First-principles data

GeSiCSn in P3m1, No. 156 by PET-OMat-S (machine-learned potential) => V/N 19.0 A^3/atom
Na₄BaN₂ in Fddd, No. 70 by PBE => computed HOMO-LUMO energy gap ΔE_HL 0.000 eV
Cs₂PtClF₅ in I4mm, No. 107 by r²SCAN => CBM effective mass 1.79 m₀
CoAl in R-3m, No. 166, (10-10) surface, 4.7 Å thick film by PBE => total magnetic moment per atom 0.45 μ_B/atom
ZrAs₂ in Pnma, No. 62, neutral vacant As site (Va_As) (8-fold site), 24 atoms per supercell by PBE => near-Fermi-level density of states (DOS, window half-width ≈ 0.4 eV) 0.259 states/eV per atom
Mn₂CoNi in P4/mmm, No. 123, (110) surface, 8.1 Å thick film by PBEsol => near-Fermi-level density of states (DOS, window half-width ≈ 0.2 eV) 1.179 states/eV per atom, spin polarization near E_F 36.06 %, largest single-site spin moment (m_max) 3.277 μ_B
LaNbO₄ in P2/c, No. 13 by HSE06 => computed bandgap 4.89 eV [measured: LaNbO4 (monoclinic fergusonite, C2/c): band gap = 4.35 eV (powder, UV-vis diffuse reflectance)]
HfNi₂Si₂ in I4/mmm, No. 139, Pt-on-Ni substitution (Pt_Ni), sublattice concentration 1/10 by PBEsol => substitution energy 0.03 eV